Computed values

PBE+SOC gives WSSe in P3m1 a calculated minimum vertical band gap of 0.796 eV. As measured, WSSe (alloy, P63/mmc) has an optical gap of 1.77 eV (1 layer, micro-photoluminescence peak).